Calculated properties

Pt2Al3 in P-3m1 by PBE → density of states N(E) averaged over approximately EF ± 0.2 eV 0.172 states/eV per atom
L12 LaPd3 in Pm-3m, -3% biaxial strain in the (001) plane by PBEsol → atomic volume 17.3 Å3/atom [expt.: unstrained LaPd3 (Pm-3m): volume = 18.98 Å³/atom (diffraction)]
cubic KC in F-43m by PET-OMAD-S (machine-learned potential) → structural energy difference relative to the I41/acd form 2874 meV per atom
Mg2HgZnSe4 in Cm by PBE → theoretical band gap Eg 0.99 eV
hexagonal B6N5Sb in P-62m by GFN1-xTB (tight binding) → theoretical minimum direct band gap 0.273 eV
orthorhombic BaSrTi2O6 in Amm2, -0.75% [001] uniaxial strain by rigid-ion Morse (force field) (remark: doubtful) → E(ε) − E(0) 0.321 meV per atom, longitudinal stress in uniaxial tension (+) or compression (−) -1.109 GPa
Al4Se3S in P3m1, -1% uniaxial strain along [11-20] by HSE06 → theoretical minimum direct band gap 3.063 eV
Mn2SSe in R-3m, spins ferromagnetic by PBE → magnetic moment 2.25 Bohr magnetons per atom
monoclinic MnFe4O7 in C2/c by r2SCAN → largest on-site spin moment 4.470 μ_B
orthorhombic NbTa2Si6 in C222, keeping the NbV2Si6 lattice by RPBE → density of states N(E) averaged over approximately EF ± 0.2 eV 0.353 states/eV per atom
WS3 in P-421m by optB88-vdW → theoretical band gap Eg 0.72 eV
monoclinic HfTa4C5 in C2/m by MS2 (remark: doubtful: it includes the strain energy of another functional's geometry) → ΔEf -0.69 eV atom⁻¹
h-BN by rev-vdW-DF2 → Voigt–Reuss–Hill shear modulus 92.91 GPa, Young's modulus (Voigt–Reuss–Hill average) 227.8 GPa, second-order elastic constant C11 882.3 GPa, second-order elastic constant C12 200.4 GPa, second-order elastic constant C13 -2.79 GPa [expt.: Young's modulus = 35 GPa (hexagonal, ceramic, hot-pressed, perpendicular to pressing direction), C11 = 811 GPa (hexagonal layered, inelastic x-ray scattering), C12 = 130 GPa (hexagonal, highly oriented pyrolytic); BN (zincblende, F-43m): shear modulus = 399 GPa (single crystal, Brillouin scattering)]
L10 NiZn by PBEsol → density of states N(E) averaged over approximately EF ± 0.2 eV 0.313 states/eV per atom, average band velocity magnitude at EF 7.025 10⁵ m/s
trigonal ordered AlAs0.5Sb0.5 in P3m1 by MACE-MPA-0 (machine-learned potential) → lowest zone-center optical phonon frequency (negative if imaginary) 34.92 1/cm
tetragonal MoVN2 in P4/mmm by LDA → density of states N(E) averaged over approximately EF ± 0.2 eV 0.804 states/eV per atom, average band velocity magnitude at EF 3.982 10⁵ m/s